- HgCd₂F₆ (space group Immm, No. 71): r2SCAN+rVV10 B0 115 GPa
- NaCu3Hf2O6 (space group C2/m): r2SCAN B0 114 GPa
- B3 AlAs: r2SCAN+rVV10 ⟨γ⟩_Wulff 0.99 J m⁻², largest {hkl} Wulff area fraction 98 %, flatness of the minimum-surface-energy crystal shape 1, particle elongation (Gibbs–Wulff construction) 1, Wulff shape sphericity Ψ 0.91, energy of formation of a 5 nm nanocrystal -0.423 eV/atom
- MgBe₃Te₄ (space group Pmn2₁, No. 31): HSE06 calculated min. direct gap 3.04 eV, calculated electronic band gap Eg with SOC included 2.75 eV
- Al₈As₆S₃ (space group Cmc2₁, No. 36), (130)-oriented surface: r2SCAN+rVV10 surface energy γ 0.76 J m⁻²
- cubic GaAs: HSE06 calculated bandgap 1.36 eV; vs measured: band gap = 1.42 eV (zincblende, 300 K, spectroscopic ellipsometry)
- Ga₂Ti₄O₉ (space group C2/c, No. 15): r2SCAN, with faces that a learned potential relaxed and DFT didn't formation energy of a 5 nm nanoparticle from MLIP-relaxed slabs (no DFT relaxation) -2.724 eV/atom
- H2SiCO (space group P4/m): G0W0 with the Bethe-Salpeter equation (from r2SCAN) calculated optical gap E_opt from G_0W_0 plus the Bethe-Salpeter equation 6.51 eV, lowest zero-momentum exciton energy EX (G0W0/BSE) 6.57 eV, calculated Eb of the optical-gap exciton 0.65 eV
- GdTi₄C₂O₄ (space group Cmc2₁, No. 36), (130)-oriented surface: r2SCAN surface energy γ 1.33 J m⁻²
- RbBa₇Sc₄Nb₄O₂₄ (space group Cm, No. 8): r2SCAN magnetic moment per atom 0.00 μB/atom
- Ta6Os (space group I4/mmm): r2SCAN magnetic moment per atom 0.00 μB/atom
- La4GeN3 (space group P21/m): r2SCAN calculated bandgap 0.00 eV
- ZnGaGeN₃ (space group Cc, No. 9), (100)-oriented surface: r2SCAN+rVV10 (remark: may be polar) surface energy γ 2.31 J m⁻²
- NbAg (space group P4/nmm, No. 129): r2SCAN V/N 17.9 Å³/atom
- Ag₁₁AlTcO₄(PO₄)₃ (space group P1, No. 1): r2SCAN enthalpy of formation -1.22 eV/atom
- CH₄S₆ (space group R3, No. 146): HSE06 calculated min. direct gap 3.01 eV
- La₃Bi₅O₁₂ (space group P-1, No. 2): r2SCANh calculated bandgap 2.91 eV
- spinel Cd₂SiO₄: r2SCAN+rVV10 magnetic moment per atom 0.00 μB/atom
- ScTi₂N₃ (space group C2/m, No. 12), (10-1)-oriented surface: r2SCAN surface energy γ 1.47 J m⁻²
- RbKSn2O3 (space group R-3m), (01-15) surface: r2SCAN surface energy γ 0.43 J m⁻²
- La₁₇ScZn₁₇GeSi₁₈ (space group Pmm2, No. 25): r2SCAN ρ 5.65 g/cm³, decomposition energy (negative if stable) 23 meV per atom, atomization energy per atom 4.11 eV/atom, total DOS at the Fermi energy 0.54 per eV per atom
- ZnTi(BO₃)₂ (space group R-3, No. 148): r2SCAN magnetic moment per atom 0.00 μB/atom
- Ti₃Pt₂CuInSn₂ (space group Imm2, No. 44): r2SCAN B0 133 GPa
- KTa4BTe4 (space group Ima2): r2SCAN magnetic moment per atom 0.00 μB/atom